Formula & Space group & Case & Theory & Volume [Å³ per atom] & measured \\
\hline
YMoSbO7 & P-1 & - & r2SCAN+rVV10 & 12 & - \\
Sb2F5 & C2 & - & r2SCAN+rVV10 & 16 & - \\
Mn4Pd3Pt & I4/mmm & - & DFT-r2SCAN & 15 & - \\
Sr4SiSe2 & C2/m & no spin & DFT-r2SCAN & 34 & - \\
Zr2Re3Os & P63/mmc & - & DFT-r2SCAN & 17 & - \\
NiMn2O4 & Cm & - & r2SCAN+U & 11 & NiMn2O4 (Fd-3m): volume 10.77 Å³/atom (diffraction) \\
Ba3Sb2 & Pnma & - & r2SCAN+rVV10 & 44 & - \\
Hf2Nb2Mn6GaAl & P3m1 & - & DFT-r2SCAN & 15 & - \\
Ti6Fe7Zn5 & R-3m & - & DFT-r2SCAN & 14 & - \\
FeAl & Imma & - & revTPSS & 12 & FeAl (Pm-3m): volume 12.32 Å³/atom (diffraction) \\
As2TeS2 & P21/c & - & r2SCAN+rVV10 & 26 & - \\
Mg2Nb3W5 & Cmcm & - & DFT-r2SCAN & 18 & - \\
SrLa2MnO6 & C2/c & - & r2SCAN+U & 15 & - \\
Ba3ScInN4 & C2/c & - & DFT-r2SCAN & 24 & - \\
Cs2Ca9S9BrCl & P4/mmm & - & DFT-r2SCAN & 27 & - \\
K2Na3B3 & Cmce & - & DFT-r2SCAN & 33 & - \\
P2SeS4 & I-4 & - & DFT-r2SCAN & 25 & - \\
KBiTe & R-3m & - & optB86b-vdW & 45 & - \\
CoMo6Te6 & C2/m & - & r2SCAN+rVV10 & 24 & - \\
YIrB & P63mc & - & DFT-r2SCAN & 17 & - \\
CaGe2Bi2 & Pbcm & - & DFT-r2SCAN & 28 & - \\
LaYIn2 & Fm-3m & - & DFT-r2SCAN & 29 & - \\
AuCrGeTe5 & Pm & - & r2SCAN+rVV10 & 28 & - \\
SiB4 & Cmc21 & - & r2SCAN+rVV10 & 9 & - \\